rev-vdW-DF2 gives Hf₂Zr₃S₇Se₃ (P3m1, No. 156) (-3% biaxial strain in the (0001) plane) a computed E_gap of 0.00 eV.
DFT-r2SCAN gives Sn4CSi3 (Pmm2) a theoretical density of 4.924 g/cm³, a mean NN distance of 2.422 Å, a unit-cell parameter a of 3.981 Å, a lattice parameter b of 4.120 Å, a cell length c of 11.74 Å and a mean distance d_avg of the 4 nearest atoms from the C site of 2.322 Å.
DFT-r2SCAN predicts that GeZr2TiO8 (P-4m2) (remark: doubtful: it includes the strain energy of another functional's geometry) has an enthalpy of formation of -2.99 eV/atom.
SCAN predicts that Al4AsSb3 (I-42m) (-1.2% biaxial strain in the (001) plane) has a harmonic average of the effective mass of holes over crystal directions of 0.205 mₑ, an E(ε) − E(0) of 2.440 meV atom⁻¹ and an average in-plane stress (tensile positive) of -1.177 GPa.
DFT-r2SCAN gives K₃LiMn₂F₈ (P3̄m1, No. 164) a maximum local spin moment of 4.520 μ_B.
DFT-r2SCAN gives MoO₂ (Fd3̄m, No. 227) (remark: doubtful: two programs disagree under PBEsol) a computed E_gap of 0.00 eV.
HSE06@PBE gives SnF₄ (I4/mmm, No. 139) (-1.6% biaxial strain in the (001) plane) a computed E_gap of 5.59 eV.
DFT-r2SCAN predicts that CoPt₂Si₆ (Immm, No. 71) has an average volume per atom of 14.7 Å³/atom.
DFT (LDA) predicts that In₈WSSe₆ (P3m1, No. 156) has a D(E) averaged from about 0.4 eV below to about 0.4 eV above E_F of 0.261 states/eV per atom.
DFT-PBEsol predicts that InGa2Al3P6 (Pm) has an enthalpy of formation of -0.45 eV/atom.
LAK gives a sheet of TiSn2Se6 (+3% uniaxial strain along a shortest lattice vector) an ionization energy of 6.20 eV.
DFT-PBE gives InCuO (C2/m, No. 12) a D(E) averaged from about 0.4 eV below to about 0.4 eV above E_F of 0.197 states/eV per atom.
When Nb2CrSe4 (C2/m) is measured, a = 14.03, b = 3.481, c = 6.28 Å (diffraction, on the paper's own axes). DFT-PBEsol gives Nb2CrSe4 (C2/m) (remark: doubtful) a unit-cell parameter a of 13.32 Å, a lattice parameter b of 3.341 Å, a cell length c of 6.240 Å, a theoretical density of 7.326 g/cm³, a mean NN distance of 2.477 Å and a conventional unit cell angle β of 115.3 deg.
DFT-PBEsol gives HfZr₃O₈ (P4̄m2, No. 115) (-2.4% biaxial strain in the (001) plane) a strain perpendicular to the (001) plane of 1.187 %.
BLYP gives cubic perovskite PbSnO₃ (remark: without LO-TO splitting) a maximum zone-center phonon frequency (no LO-TO splitting) of 588 cm^-1.
DFT-PBE gives LaNbO4 (I41/a) (+3% shear strain between [110] and [001]) (remark: doubtful) a harmonic average of the effective mass of holes over crystal directions of 2.256 mₑ.
PET-MAD-S 1.6 (machine-learned potential) gives Zn₃S₂Se (Cm, No. 8) (-1.6% uniaxial strain along [100]) an E(ε) − E(0) of 1.477 meV atom⁻¹ and a uniaxial normal stress (compression negative) of -1.401 GPa.
PET-MAD-S 1.6 (machine-learned potential) predicts that PbSnTe₂ (P4/mmm, No. 123) (+1.5% uniaxial strain along [100], other dimensions held) has a minimum optical phonon frequency ω_min at the Γ point (imaginary modes negative) of -52.10 cm^-1.
In experiments on ZrSiO4 (body-centred tetragonal, I41/amd), the band gap is 6.5 eV (approximate). r2SCAN+rVV10 predicts that ZrSiO₄ (Cmmm, No. 65) has a computed E_gap of 1.92 eV.
DFT-r2SCAN gives HfO2 (P42/nmc) (remark: doubtful: it includes the strain energy of another functional's geometry) an energy relative to the Pca21 phase of 27.17 meV atom⁻¹.
MACE-MPA-0 (machine-learned potential) gives TaMo₃ (Pm3̄n, No. 223) an average volume per atom of 16.6 Å³/atom.
DFT-PBEsol gives PdNiSn₂ (Pmc2₁, No. 26) (+1.5% uniaxial strain along [010]) a unit-cell parameter a of 3.827 Å, a lattice parameter b of 6.313 Å, a cell length c of 5.889 Å, a theoretical density of 9.396 g/cm³, a mean NN distance of 2.573 Å and a d_min(Sn–first shell) of 2.543 Å.
DFT-HSE06 gives a 2D sheet of Sb₂SeS₂ a computed E_g^dir of 2.674 eV.
PET-OMat-S (machine-learned potential) predicts that HgPbSe₂ (P3m1, No. 156) has a minimum optical phonon frequency ω_min at the Γ point (imaginary modes negative) of 15.17 cm^-1.
DFT (LDA) gives H₂PbRu₂As₂O₁₀ (C2/m, No. 12) (remark: not the ground state) a magnetic moment of 0.11 Bohr magnetons per atom.
DFT-PBE predicts that brownmillerite Sr₂In₂O₅ (Ima2, No. 46) (-1% uniaxial strain along [001]) has an E(ε) − E(0) of 0.658 meV atom⁻¹ and a uniaxial normal stress (compression negative) of -1.221 GPa.
DFT-PBEsol predicts that Mg3Al2N4 (C2/c) (-2.25% biaxial strain in the (010) plane, other dimensions held) has an E(ε) − E(0) of 9.582 meV atom⁻¹ and an average in-plane stress (tensile positive) of -6.468 GPa.
HSE06@PBE gives BaSO₃ (P2₁/m, No. 11) (on the lattice of PbSO3) a computed E_gap of 5.74 eV.
PBE+D3(BJ) gives LiInPI (R3m, No. 160) (on the lattice of LiInPBr) a harmonic average of the effective mass of holes over crystal directions of 0.502 mₑ.
When VO2 (low-temperature phase, P21/c) is measured, the highest zone-centre phonon is 710 cm⁻¹ (infrared-active, E perpendicular to a_m, infrared spectroscopy). DFT-PBEsol gives VO2 (Fm-3m) (remark: without LO-TO splitting) a maximum zone-center phonon frequency (no LO-TO splitting) of 565 cm^-1.
In the lab, Ta2O5 (phase not stated) shows a formation enthalpy of -2050 kJ/mol, or -3.035 eV/atom (298 K). r2SCAN+rVV10 gives Ta2O5 (I4/mmm) (remark: doubtful: it includes the strain energy of another functional's geometry) an enthalpy of formation of -2.92 eV/atom.
DFT-PBEsol predicts that Ba₄As₃ (I4̄3d, No. 220) has a D(E) averaged from about 0.4 eV below to about 0.4 eV above E_F of 0.658 states/eV per atom.